First-principles data

| Crystal | Space group | Case | Functional | Cell volume per atom [Å3/atom] | experiment |
|---|---|---|---|---|---|
| CuGaO2 | P3m1 | - | PBE | 13 | CuGaO2 (R-3m): volume = 11.32 Å³/atom (diffraction) |
| BaCaTi2O6 (barium calcium titanium oxide) | Amm2, No. 38 | -1.5% isotropic strain within the (001) plane | PET-MAD-S 1.6 (machine-learned potential) | 12 | - |
| α-Sn | - | - | PBE | 37 | volume = 34.19 Å³/atom (diffraction) |
| YSc3Al2N6 (yttrium scandium aluminum nitride) | P3m1, No. 156 | P3m1-ordered, unlike-pair fraction 25% | PBE | 11 | - |
| BaSrRu2O6 (barium strontium ruthenium oxide) | Imm2, No. 44 | -1.6% isotropic strain within the (001) plane | PBE | 13 | - |
| AuSi2N3 | Cmc21, No. 36 | -1.2% isotropic strain within the (100) plane | r2SCAN | 11 | - |
| BSbO4 | P3121 | - | PBEsol | 11 | - |
| MnSe2O6 | P21/c, No. 14 | -1.5% uniaxial deformation along [001] | PET-OMat-S (machine-learned potential) | 15 | - |